Computed values

HP1-SiS2 in P21/c, +3.6% shear strain between [010] and [100] by evGW0@r²SCAN => theoretical minimum vertical band gap 5.402 eV
BGaZr2 in No. 166, (11-20) in-plane biaxial strain of +1%, no out-of-plane cell relaxation by HSE06 => theoretical energy band gap 0.0 eV
CrCo4Ga3 in P4/mmm by PET-OMat-S (machine-learned potential) => cell volume per atom 12 Å³/atom
Nb6O16Sr in No. 38 by r2SCAN => electron effective mass 0.61 m_e
CSe2 in No. 205, at a pressure of 0.5 GPa by rVV10 => theoretical energy band gap 2.0 eV
I3Sb in No. 12 by r²SCAN+rVV10 => mean distance d_avg of the 6 nearest atoms from the Sb site 3.030 Å
Pt2S3Se3Zr in No. 156 by rVV10 => K0 47 GPa
O4SiZr in No. 65 by mBJ => electron effective mass 0.73 m_e
Br2CsNa in No. 129 by N12-SX => theoretical energy band gap 5.0 eV
Co3NiRu2 in No. 6, at a pressure of 1.5 GPa by PET-OMat-S (machine-learned potential) => cell volume per atom 12 Å³/atom
Al3B3N5P in No. 8 by rev-vdW-DF2 => theoretical minimum vertical band gap 1.653 eV
CrCdO6I in P-31c, spins ferromagnetic by TASK => largest atomic spin magnetic moment 3.010 Bohr magnetons
Pb4CdSe2Te3 in I4mm by r²SCAN+rVV10 => enthalpy of formation -0.5 eV per atom
NiSi in Pmmn by MS2 => density of electronic states g(E) within roughly 0.2 eV on either side of the Fermi level 0.258 states/eV per atom, average Fermi velocity 5.943 10⁵ m/s
post-perovskite GeMgO3 in No. 63, (100) in-plane biaxial strain of +2%, no out-of-plane cell relaxation by HSE06 => theoretical minimum vertical band gap 4.386 eV, median optical excitation energy 12.35 eV [experimental value: unstrained GeMgO3 (Pbca): optical gap = 5.68 eV (polycrystal, 295 K, diffuse reflectance)]
WVO4 in I41md by r2SCAN => cell volume per atom 10 Å³/atom
Ga4B3P7 in Imm2, on the lattice of Al4B3P7 by PBEsol => electron effective mass 0.33 m_e
Co2Ni3Pt in No. 156 by PBEsol => enthalpy of formation 0.1 eV per atom
Fe2Co2Cu5Au3 in Cm by HSE06 => theoretical energy band gap 0.0 eV
V2CrMn in P4/mmm by r2SCAN => cell parameter a 4.066 Å, c-axis length 2.872 Å, density 7.303 g/cm^3, avg. NN distance rNN 2.489 Å
C4HfTi5 in No. 156, at a pressure of 4 GPa by rev-vdW-DF2 => theoretical energy band gap 0.0 eV
Ti2Cr3 in I4/mmm by r2SCAN => density 6.298 g/cm^3, avg. NN distance rNN 2.505 Å, cell parameter a 2.950 Å, c-axis length 15.25 Å, mean distance d_avg of the 14 nearest atoms from the Ti site 2.772 Å
Cd5S4Se in R3m by LDA => theoretical energy band gap 0.4 eV
W2S3Se in R3m, R3m order with 20% unlike pairs by PET-OMAD-S+D3(BJ) (machine-learned potential) => cell volume per atom 17 Å³/atom
HfScIr2 in Pm-3m by r2SCAN => cell volume per atom 17 Å³/atom
CsI3K2 in No. 164 by GW (G0W0 from r²SCAN) => theoretical minimum vertical band gap 6.383 eV
BaCuNiO5Y in No. 99 by r2SCAN (remark: doubtful: two programs disagree under PBEsol) => Im(ñ) at 589 nm 2.016
Fe7Ge6Zr4 in No. 229 by r2SCAN => density of electronic states g(E) within roughly 0.4 eV on either side of the Fermi level 0.803 states/eV per atom, degree of spin polarisation around EF -42.74 %, largest atomic spin magnetic moment 2.715 Bohr magnetons
SnV in No. 191, (10-10) in-plane biaxial strain of +2%, no out-of-plane cell relaxation by SevenNet-l3i5 (machine-learned potential) => strain energy per atom 12.78 meV per atom, mean in-plane stress (negative in compression) 4.923 GPa
AlMoNb2 in No. 71 by WC => density of electronic states g(E) within roughly 0.2 eV on either side of the Fermi level 0.847 states/eV per atom, average Fermi velocity 3.010 10⁵ m/s
F4MoO in No. 15 by HISS => theoretical energy band gap 6.4 eV
C4Cl4S3 in No. 2 by HSE06+D3(BJ) => enthalpy of formation 0.0 eV per atom